crystal	space group	system	measured	theory	remark	result
triclinic CdAgGaSe2S	P1	-	-	DFT-r2SCAN	-	ΔHf -0.62 eV atom⁻¹
PdTl2Br6	Fm-3m	-	-	DFT-PBEsol	doubtful: the gap is so narrow that the bands may be inverted	electron effective mass m* 0.31 m_e
RbAlSi	P63/mmc	-	-	DFT-PBEsol	-	lowest ω_opt(Γ) (< 0 if imaginary) 51.00 cm^-1
VPtAl	F-43m	on the lattice of TaPtAl	-	DFT-r2SCAN	-	mean NN distance 2.613 Å; average nearest-neighbor distance at the 4-coordinate V site 2.613 Å
tetragonal MgNi2Al	P4/mmm	+1.5% uniaxial deformation along [110]	-	r²SCAN+rVV10	-	average DOS within approximately ±0.2 eV of the Fermi level 0.535 states/eV per atom; Fermi-surface average of vF 4.909 10⁵ m/s; strain energy 1.292 meV per atom; longitudinal stress in uniaxial tension (+) or compression (−) 2.571 GPa
RuPt	Pmmn	-	-	HISS	-	volume per atom 14.0 Å3/atom
orthorhombic Co4HfTaSi4	Cmmm	-	-	DFT (LDA)	-	average DOS within approximately ±0.2 eV of the Fermi level 0.458 states/eV per atom
tetragonal Zr3Au2In	P4/mmm	-	-	DFT-PBEsol	without LO-TO splitting	maximum zone-center phonon frequency (no LO-TO splitting) 188 cm^-1
cubic NbRu3	Pm-3m	constrained to the NbNi3 lattice	-	MS1	-	average DOS within approximately ±0.2 eV of the Fermi level 0.813 states/eV per atom; Fermi-surface average of vF 6.419 10⁵ m/s
tetragonal Ta4RuCo	I422	-	-	DFT-HSE06	without LO-TO splitting	maximum zone-center phonon frequency (no LO-TO splitting) 304 cm^-1
tetragonal PdNiSi2	P4/mmm	-	-	DFT-r2SCAN	-	ab-plane ρ × λ 10.36 10⁻¹⁶ Ω m²; c-axis resistivity–mean free path product 10.23 10⁻¹⁶ Ω m²
wolframite-type ScTaO4	-	[100] axis strained by +2%, remaining dimensions unchanged	-	r²SCAN+D3(BJ)	-	static dielectric constant 23.1
Cr5Pt	Cmmm	-	-	DFT-r2SCAN	doubtful	lowest ω_opt(Γ) (< 0 if imaginary) 92.13 cm^-1
orthorhombic GaAlAs2	Pmm2	-	-	AM05	doubtful: it includes the strain energy of another functional's geometry	ΔHf -0.38 eV atom⁻¹
rhombohedral Al5As3Sb2	R3m	-	-	DFT-PBEsol	-	computed lowest direct bandgap 0.570 eV
tetragonal KLiO	I4/mmm	-	-	r²SCAN+rVV10	doubtful	hole effective mass (harmonic mean over directions) 3.841 m_e
Rb5CuSbAs	R3m	-	-	rev-vdW-DF2	-	electron effective mass m* 0.17 m_e
TiRh4Al3	I4/mmm	-	-	MACE-MPA-0 (machine-learned potential)	-	incompressibility 203 GPa
Mg2ZrRh4In	P4/mmm	-	-	DFT-PBEsol	-	ΔHf -0.68 eV atom⁻¹
A15 V3Sn	-	-	-	DFT-r2SCAN	-	lowest ω_opt(Γ) (< 0 if imaginary) 95.06 cm^-1
orthorhombic AgAlO2	Pna2_1	[001] axis strained by +4.5%, remaining dimensions unchanged	unstrained AgAlO2 (Pna21): band gap 2.95 eV (powder)	GW (G0W0@PBEsol)	-	computed VBM–CBM gap 2.16 eV
rhombohedral BeHg3TeS3	R3m	-	-	mBEEF	-	computed VBM–CBM gap 0.79 eV
orthorhombic Ba2PtO4	Cmmm	-	-	DFT-r2SCAN	without LO-TO splitting	maximum zone-center phonon frequency (no LO-TO splitting) 521 cm^-1
TiPtRhZn	I-4m2	on the lattice of TiPtNiZn	-	vdW-DF	-	average DOS within approximately ±0.2 eV of the Fermi level 0.431 states/eV per atom; Fermi-surface average of vF 5.401 10⁵ m/s
hexagonal Ti3MgN2	P6_3/mmc	-	-	DFT-PBEsol	-	average DOS within approximately ±0.4 eV of the Fermi level 0.529 states/eV per atom; G_VRH 95.58 GPa; modulus of elasticity (Hill average) 233.1 GPa; elastic stiffness c11 314.3 GPa; elastic stiffness c12 56.73 GPa; elastic stiffness c13 70.73 GPa
orthorhombic HfVGa	Imma	-	-	r²SCAN+SOC	-	average DOS within approximately ±0.2 eV of the Fermi level 0.921 states/eV per atom
monoclinic Zr2PbGeS6Se2	Cm	under 6 GPa	-	r²SCAN+D3(BJ)	without LO-TO splitting	maximum zone-center phonon frequency (no LO-TO splitting) 535 cm^-1
ZnMg3S3Se	R3m	+1% biaxial strain in the (11-20) plane	-	DFT-PBEsol	-	computed lowest direct bandgap 1.973 eV
tetragonal CuAl3	P4/nmm	-	-	DFT-PBEsol	-	volume per atom 14.7 Å3/atom
rhombohedral Mg3CdTeS3	R3m	+0.5% uniaxial deformation along [11-20]	-	DFT-HSE06	-	computed VBM–CBM gap 2.49 eV
tetragonal NbSiSb	P4/nmm	-	-	r²SCAN+SOC	-	average DOS within approximately ±0.2 eV of the Fermi level 0.157 states/eV per atom
cubic Fr2MoCuI6	Fm-3m	under 1 GPa	-	PBE0	not the ground state; without LO-TO splitting	maximum zone-center phonon frequency (no LO-TO splitting) 179 cm^-1